First-principles data

| Crystal | Symmetry | Theory | Cell volume per atom [Å³/atom] | observed |
|---|---|---|---|---|
| Mn13Ge2 | P-1, No. 2 | r2SCAN meta-GGA | 14.8 | - |
| Y2Pd12Ge7 | P-3, No. 147 | r2SCAN meta-GGA | 16.5 | - |
| Ag2F5 | P-1, No. 2 | HSE06 hybrid DFT | 15.7 | volume = 13.96 Å³/atom (diffraction) |
| ScPdBi | P6_3/mmc, No. 194 | r2SCAN meta-GGA | 20.9 | - |
| GaO (gallium(II) oxide) | Imm2, No. 44 | r2SCAN meta-GGA | 15.3 | - |
| BeSiP2 | I-42d | r2SCAN meta-GGA | 16.7 | - |
| HgMoO4 (mercuric molybdate) | C2/c, No. 15 | r2SCAN meta-GGA | 13.8 | volume = 13.58 Å³/atom (diffraction) |
| NbNiAs2 | Pnma, No. 62 | r2SCAN meta-GGA | 15.4 | volume = 15.42 Å³/atom (diffraction) |
| Sc2Rh3Au3 | Pmmm, No. 47 | r2SCAN meta-GGA | 16.1 | - |
| InAl2Sb3 | Cc, No. 9 | r2SCAN+rVV10 | 30.8 | - |
| wadsleyite (dimagnesium silicate) | Imma, No. 74 | r2SCAN meta-GGA | 9.6 | volume = 9.63 Å³/atom (diffraction) |
| Bi6WO12 | R-3, No. 148 | r2SCAN+rVV10 | 15.2 | - |
| Ag2HgSnSe2S2 | C2 | r2SCAN+rVV10 | 25.8 | - |
| K2AgF4 | P21/c | r2SCAN meta-GGA | 17.8 | K2AgF4 (Cmce): volume = 17.95 Å³/atom (200 K, diffraction) |
| CuInGeSe4 | I-4, No. 82 | r2SCAN+rVV10 | 25.1 | - |
| PbSnS2 | Pmc21 | r2SCAN+rVV10 | 25.2 | - |